DFT-r2SCAN run on W2S3Se [#8], 2D form, 2-layer-thick film (remark: doubtful) finished: E_vac − E_VBM = 4.94 eV
rev-vdW-DF2 run on ZnSnS2 [#160], 2D form, 3-layer-thick film (remark: doubtful) finished: E_vac − E_VBM = 5.66 eV
HSE06@PBE run on GeSiO4 [C2221], (110) surface, 15.0 Å film finished: E_vac − E_VBM = 9.67 eV
DFT-PBEsol run on zinc-blende cadmium(II) oxide(110), film thickness 5.4 Å finished: E_vac − E_VBM = 5.63 eV
DFT-PBE run on CuPt-ordered InGaAs2 [R3m], (11-20) surface, 8.3 Å film finished: E_vac − E_VBM = 4.89 eV
HSE06@PBE run on Hf2ZrS6 [#162], 2D form, 1L finished: E_vac − E_VBM = 6.91 eV
DFT-PBE run on phenacite-type germanium(IV) nitride(0001), film thickness 7.8 Å finished: E_vac − E_VBM = 5.93 eV
DFT-PBE run on In2AlP2Sb(010) [#44], film thickness 4.3 Å finished: E_vac − E_VBM = 4.50 eV
PBE0@PBE run on Ge2CO2 [#119], 2D form, 2-layer-thick film finished: E_vac − E_VBM = 8.74 eV
BLYP run on InAlN2(110) [#122], film thickness 6.6 Å finished: E_vac − E_VBM = 4.99 eV
DFT-r2SCAN run on aluminum monoselenide [#12], 2D form, 2-layer-thick film finished: E_vac − E_VBM = 5.20 eV
DFT-PBE run on cesium hexabromoplatinate, (110)-oriented film, about 8 Å thick, orientation given in the ordered crystal's axes, with iodine in place of the outermost bromine finished: E_vac − E_VBM = 5.73 eV
SCAN run on Ga3AlAs4(010) [#8], film thickness 10.2 Å finished: E_vac − E_VBM = 5.42 eV
DFT-PBE run on GaIn3As4(11-20) [#160], film thickness 6.5 Å finished: E_vac − E_VBM = 4.94 eV
DFT-PBEsol run on zinc-blende ZnS(110) [#216], film thickness 9.5 Å finished: E_vac − E_VBM = 6.03 eV; vs observed: ionisation energy = 7.5 eV ((110) face, photoemission)
DFT-r2SCAN run on Li2CaSiO4 [I-42m], (100) surface, 5.0 Å film finished: E_vac − E_VBM = 6.83 eV